Formula & Space group & System & measured & Method & Remark & Highest zone-center phonon frequency [cm⁻¹] \\
\hline
Co3Ge2Nb3Si & P-62m, No. 189 & - & - & PET-OMat-S (machine-learned potential) & without LO-TO splitting & 369 \\
SbGa2Al3N6 & Cm & - & - & MACE-MPA-0 (machine-learned potential) & without LO-TO splitting & 747 \\
h-NSc & - & - & NSc (Fm-3m): highest zone-centre phonon = 340.7 cm⁻¹ (film, spectroscopic ellipsometry) & PW91 & without LO-TO splitting & 502 \\
rock-salt CsCl & Fm-3m & +0.5% uniaxial strain along [111] & CsCl (Pm-3m): highest zone-centre phonon = 101 cm⁻¹ (film, far-infrared transmission) & PBEsol & without LO-TO splitting & 98 \\
Cd2Co3N2Ni3 & P4mm, No. 99 & - & - & PET-OMat-S (machine-learned potential) & without LO-TO splitting & 581 \\
ordered Ga0.5Al0.5As & P3m1, No. 156 & - & - & GFN1-xTB (tight binding) & without LO-TO splitting & 321 \\
CsGeI6Rb & F-43m, No. 216 & - & - & PBEsol & without LO-TO splitting & 160 \\
B1 PSc & - & - & - & PBE & without LO-TO splitting & 302 \\
Li2CoCl4 & Cmmm & +1.6% uniaxial strain along [100] & - & PBE & without LO-TO splitting & 341 \\
2H-AsGa & - & ε_biax = +3% in the (0001) plane & AsGa (P63mc): highest zone-centre phonon = 267 cm⁻¹ (nanostructure, Raman scattering at room temperature) & PBEsol+D3 & without LO-TO splitting & 263 \\
S4SnZr & - & 2D sheet & - & r²SCAN & without LO-TO splitting & 353 \\
alpha-OPb & P4/nmm, No. 129 & ε_biax = +2.25% in the (001) plane & - & rev-vdW-DF2 & without LO-TO splitting & 363 \\
GaAl3N4 & P3m1 & -1.5% biaxial strain in the (0001) plane & - & PBEsol & without LO-TO splitting & 823 \\
ordered GeS0.5Se0.5 & - & 2D sheet, +2.4% in-plane biaxial strain & - & PBE & without LO-TO splitting & 310 \\
Pb3HfSnO7 & I4mm & - & - & MACE-MPA-0 (machine-learned potential) & without LO-TO splitting & 658 \\
AlLa3O6 & Cm, No. 8 & - & - & MACE-MPA-0 (machine-learned potential) & without LO-TO splitting & 658 \\